Simulation summary

The (11-20) surface of PtAg in P-6m2 (4.2 Å film) was studied in GGA-PBE, where its density of states within about 0.2 eV of the Fermi level equals 1.065 states/eV per atom.

A sheet of In2SeS in P-3m1 (1 layer) was studied in HSEsol (remark: doubtful), where its ionization energy equals 6.89 eV.

ZrAlN2 in P-3m1 was studied in GGA-PBE, where its lattice constant a equals 3.018 Å, its lattice constant c equals 5.392 Å, its density equals 5.709 g/cm³, its mean distance to the nearest neighbour equals 2.154 Å and its shortest distance between two atoms equals 2.101 Å.

Within PET-MAD-S 1.6+D3(BJ) (machine-learned potential), In2GaAl2Sb5 in Imm2 (remark: without LO-TO splitting) is found to have a top optical phonon of 315 cm-1.

TiRu2NbO8 in Cmm2 was studied in GGA-PBEsol, where its density of states within about 0.4 eV of the Fermi level equals 0.378 states/eV per atom.

Within rev-vdW-DF2, a sheet of orthorhombic GeS in Pnma (2 layers) is found to have a mean distance to the nearest neighbour of 2.434 Å, a height between the outermost atoms of 7.902 Å and a mean spacing of the layers of 5.285 Å.

Zr substituting for Hf in Hf2Ti2AlN3 in P63/mmc (25% Zr) was studied in WC, where its density of states within about 0.4 eV of the Fermi level equals 0.285 states/eV per atom.

A Zn_Al center in 2H-AlN (5.56% Zn substitution) was studied in HSE, where its calculated widest gap near the Fermi level equals 4.404 eV, its calculated gap between filled and empty levels equals 0.550 eV, its net spin moment of the cell equals 1 μB and its largest spin moment on one atom equals 0.346 μB. As measured, undoped AlN (2H, P63mc) has a band gap of 6.2 eV (300 K).

The (010) surface of Pt2SSe2Te in Cm (film thickness 5.7 Å) was studied in r²SCAN (remark: doubtful: it includes the strain energy of another functional's geometry), where its surface energy equals 0.92 J/m2.

sulvanite-type Cu3TaSe4 was studied in GGA-PBEsol, where its hole mass (harmonic mean over directions) equals 0.588 m_e.

Within r²SCAN, B2 MgAg in Pm-3m is found to have a volume of 18.1 Å³/atom. When MgAg (Pm-3m) is measured, the volume is 17.64 Å³/atom (diffraction).

A neutral Al-on-Co antisite in B2 CoAl in Pm-3m (32-atom cell) was studied in GGA-PBE (remark: doubtful), where its net spin moment of the cell equals 0.891 μB.

A neutral V_Al center (site 1 of 2) in GaAl2BAs4 in Cm (32 atoms per supercell, pure elements as reference) was studied in DFT-LDA (remark: doubtful: it includes the strain energy of another functional's geometry), where its defect formation energy equals 2.83 eV.

Within GGA-PBE, a Sb_Te center in zincblende CdTe in F-43m (sublattice concentration 1/16) (remark: doubtful) is found to have a net spin moment of the cell of 0.154 μB and a largest spin moment on one atom of 0.018 μB.

Sn2SeO3 in R-3m was studied in GGA-PBEsol, where its mean electron mass equals 0.26 m_e.

Within SevenNet-l3i5 (machine-learned potential), HfTiZrNbO8 in P2 is found to have a transverse speed of sound in a polycrystal of 2.435 km/s and an elastic Debye temperature of 343.9 K.

An As_Si center (site 3 of 3) in orthorhombic BaSi2 (sublattice concentration 1/16) was studied in DFT-LDA (remark: doubtful: it includes the strain energy of another functional's geometry), where its substitution energy equals -0.25 eV.

ZnCdAl4Se8 in C2 was studied in r²SCAN (remark: doubtful), where its hole mass (harmonic mean over directions) equals 0.582 m_e.

Within MACE-MPA-0 (machine-learned potential), a neutral Mg_Ti center in Mg2TiSiO6 in R3 (40 atoms per supercell, pure elements as reference) is found to have a defect formation energy of 5.34 eV.

A Si_As center in In5GaN4As2 in P31m (sublattice concentration 1/6) was studied in rSCAN (remark: doubtful: the moment doesn't fit the electron count, so bands are partly filled on this k-mesh), where its net spin moment of the cell equals 1.244 μB and its largest spin moment on one atom equals 0.155 μB.

The (010) surface of VMnB2 in Amm2 (9.0 Å film) was studied in GGA-PBEsol, where its surface energy equals 4.43 J/m2.

Within GGA-PBEsol, the (11-20) surface of BiSb in R3m (film thickness 6.7 Å) is found to have a surface energy of 0.50 J/m2.

ordered Sc0.6In0.4N in C2/m was studied in r²SCAN, where its volume equals 11.9 Å³/atom.

ScZnAlO4 in R3m was studied in GGA-PBEsol (remark: without LO-TO splitting), where its top optical phonon equals 773 cm-1.

A nanosheet of ordered Hf0.75Zr0.25Se2 in P2/m (thickness of 2 layers) was studied in rev-vdW-DF2, where its ionization energy equals 5.77 eV.

ordered CoAs0.5Sb0.5 in Cm was studied in DFT-LDA, where its density of states within about 0.4 eV of the Fermi level equals 0.667 states/eV per atom.

The (010) surface of PtPdSi2 in Pmc21 (film thickness 17.8 Å) was studied in r2SCAN+SOC, where its density of states within about 0.2 eV of the Fermi level equals 0.390 states/eV per atom.

A neutral V_Ta center in ordered Ta0.5Nb0.5C in P-6m2 (36 atoms per supercell, pure elements as reference) was studied in GGA-PBE, where its defect formation energy equals 4.08 eV.

A neutral V_Te center (site 2 of 6) in BiSb3Te6 in Cm (supercell of 30 atoms) was studied in revPBE, where its density of states within about 0.4 eV of the Fermi level equals 0.152 states/eV per atom.

The (11-20) surface of ZrTiInN in P-6m2 (8.0 Å film) was studied in GGA-PBE, where its mean distance to the nearest neighbour equals 2.306 Å, its distance between the film's outermost nuclei equals 6.746 Å and its shortest distance between two atoms equals 1.951 Å.

A N_O center (site 1 of 2) in ScCu2InO4 in P-3m1 (sublattice concentration 1/16) was studied in r²SCAN, where its lattice constant a equals 3.269 Å, its lattice constant c equals 11.52 Å, its mean distance from the doped site to its nearest neighbour equals 1.766 Å and its change in volume per atom equals 0.307 %.

A (110)-oriented film of Co2Pd (~7 Å thick ({100} of the parent cubic lattice), outermost Pd replaced by Ag) was studied in GGA-PBEsol, where its work function equals 4.76 eV.